Calculated properties

Fe2Ni (space group P-3m1, #164) / vdW-DF-C09 / density of states within about 0.2 eV of the Fermi level 1.020 states/eV per atom / mean Fermi velocity 2.884 10⁵ m/s / spin polarisation near the Fermi level -62.01 % / largest spin moment on one atom 2.553 μB
L10 NiFe, -0.75% uniaxial deformation along [001] / DFT-PBE / density of states within about 0.2 eV of the Fermi level 0.639 states/eV per atom / mean Fermi velocity 4.623 10⁵ m/s / spin polarisation near the Fermi level -47.33 % / largest spin moment on one atom 2.654 μB / energy relative to the unstrained cell 0.425 meV/atom / uniaxial stress, positive in tension -1.503 GPa [measured: unstrained NiFe (alloy, Fm-3m): ordered moment = 2.6 μB (for Fe, neutron diffuse scattering)]
TiMo2WTe8 (space group Pmm2, #25), (010)-plane biaxial strain: +3% / rev-vdW-DF2 / lattice constant a 3.675 Å / lattice constant b 13.55 Å / lattice constant c 6.408 Å / density 7.519 g/cm³ / mean distance to the nearest neighbour 2.758 Å / shortest distance from W to its first shell of neighbours 2.755 Å
B1 LiCl, (110)-plane biaxial strain: +1.6% / DFT-PBEsol / energy relative to the unstrained cell 1.650 meV/atom / mean in-plane stress, positive in tension 1.155 GPa
Mn2PBr (space group P-6m2, #187) / rev-vdW-DF2 / density 4.335 g/cm³ / mean distance to the nearest neighbour 2.312 Å / lattice constant a 3.854 Å / lattice constant c 19.73 Å / mean distance from the Mn site to its first shell of neighbours 2.324 Å
ordered W0.5Mo0.5Te2, two-dimensional structure / DFT (LDA) / computed band gap 1.07 eV
NaPO3 (space group R3m, #160), at the lattice parameters of AgPO3 / DFT (LDA) / electron effective mass 0.57 m_e
GaBSb2 (space group P-4m2) / optB88-vdW / lowest optical phonon at the zone centre (negative if imaginary) 57.78 cm⁻¹
GaAlNAs (space group Pmc21, #26) / DFT-PBEsol / density 4.812 g/cm³ / mean distance to the nearest neighbour 2.068 Å / lattice constant a 3.582 Å / lattice constant b 6.175 Å / lattice constant c 5.792 Å / mean distance from the As site to its 4 nearest neighbours 2.417 Å
La2PbHfO6 (space group R-3, #148), (0001)-plane biaxial strain: +1.5% / DFT-PBE / strain normal to the (0001) plane -0.839 %
CaSnNP (space group R3m) / DFT-PBE / formation energy -0.28 eV/atom
c-BP / GW (G0W0@PBE) / computed band gap 1.82 eV [measured: band gap = 2.0 eV (zinc blende)]
La2TiVO6 (space group Fm-3m, #225) / PET-OMat-S (machine-learned potential) / bulk modulus 177 GPa
Hf2PtNiGe2 (space group P-4m2), -1% biaxial strain in the (001) plane / DFT-PBEsol / volume 17.5 Å³/atom
TiV3O8 (space group P2/m, #10), (001)-plane biaxial strain: -0.5% / DFT-r2SCAN / density of states within about 0.4 eV of the Fermi level 0.390 states/eV per atom / spin polarisation near the Fermi level 99.56 % / largest spin moment on one atom 1.307 μB / energy relative to the unstrained cell 0.509 meV/atom / mean in-plane stress, positive in tension -1.616 GPa
BaYbPBr (space group R3m, #160) / DFT-PBE / volume 32.1 Å³/atom
ordered PbTe0.5S0.5 (space group R-3m, #166) / DFT-PBEsol / computed smallest direct gap 0.421 eV
Hf2SnNbO8 (space group Amm2, #38) / DFT-PBEsol / density 8.659 g/cm³ / mean distance to the nearest neighbour 2.045 Å / lattice constant a 3.567 Å / lattice constant b 7.194 Å / lattice constant c 10.41 Å / mean distance from the Sn site to its 8 nearest neighbours 2.318 Å
ZnCdIn4Se8 (space group C2, #5), uniaxially strained by +1% along [001], zero transverse strain / DFT (LDA) / electron effective mass 0.10 m_e
ordered In0.75Ga0.25Sb (space group P-43m, #215) / DFT (LDA) (remark: doubtful) / shear modulus (Hill average) 15.77 GPa / Young's modulus (Hill average) 42.76 GPa / elastic constant C11 67.25 GPa / elastic constant C12 40.70 GPa / elastic constant C44 17.69 GPa / Poisson's ratio (Hill average) 0.356
HfTaC (space group P3m1), on the lattice of TiTaC / DFT-PBE / density of states within about 0.2 eV of the Fermi level 0.804 states/eV per atom / mean Fermi velocity 3.314 10⁵ m/s
GaAs / GFN1-xTB (tight binding) / Vickers hardness (empirical estimate) 4.457 GPa / longitudinal speed of sound in a polycrystal 4.362 km/s / transverse speed of sound in a polycrystal 2.432 km/s / elastic Debye temperature 279.2 K [measured: Knoop hardness = 7.35 GPa (Knoop microindentation), longitudinal speed of sound = 5.12 km/s, transverse speed of sound = 3.35 km/s (300 K), Debye temperature = 344 K (0 K)]
wurtzite CdSe / PW91 / elastic constant C33 75.65 GPa / elastic constant C44 12.86 GPa / Poisson's ratio (Hill average) 0.354 / longitudinal speed of sound in a polycrystal 3.493 km/s / transverse speed of sound in a polycrystal 1.662 km/s / elastic Debye temperature 180.2 K [measured: C33 = 84.3 GPa, C44 = 13.17 GPa (single crystal, 298 K), Poisson's ratio = 0.37, longitudinal speed of sound = 3.68 km/s (polycrystal, 295 K, ultrasonic pulse-echo), transverse speed of sound = 1.54 km/s (300 K), Debye temperature = 180 K]
Ti3Mo3Cu7 (space group R3m) / r²SCAN+rVV10 / formation energy 0.06 eV/atom
PbSnO2 (space group R3m, #160) / DFT-PBE (remark: without LO-TO splitting) / highest zone-center phonon 414 cm-1
PdPt3Si4 (space group Amm2) / MACE-MPA-0 (machine-learned potential) / lowest optical phonon at the zone centre (negative if imaginary) 76.80 cm⁻¹
ZrMoC2 (space group P4/mmm), +1.5% biaxial strain in the (001) plane / DFT-r2SCAN / density of states within about 0.2 eV of the Fermi level 0.424 states/eV per atom / mean Fermi velocity 6.388 10⁵ m/s / mean in-plane stress, positive in tension 9.087 GPa
HfSiC2 (space group P63mc, #186) / DFT-r2SCAN / electron effective mass 0.55 m_e
CuGeO2 (space group P4/nmm, #129) / DFT (LDA) / volume 12.5 Å³/atom
BaCaTi2O6 (space group Amm2, #38), (001)-plane biaxial strain: +2% / DFT-PBE / lowest optical phonon at the zone centre (negative if imaginary) -144.2 cm⁻¹ / mean electronic relative permittivity 5.700 / long-wavelength refractive index (mean over directions) 2.388
WMoReS6, two-dimensional structure, uniaxially strained in-plane by +2.4%, normal to a shortest lattice vector / MS2 / density of states within about 0.2 eV of the Fermi level 0.398 states/eV per atom
TiSn3S8 (space group R-3m, #166) / DFT-PBE (remark: without LO-TO splitting) / highest zone-center phonon 315 cm-1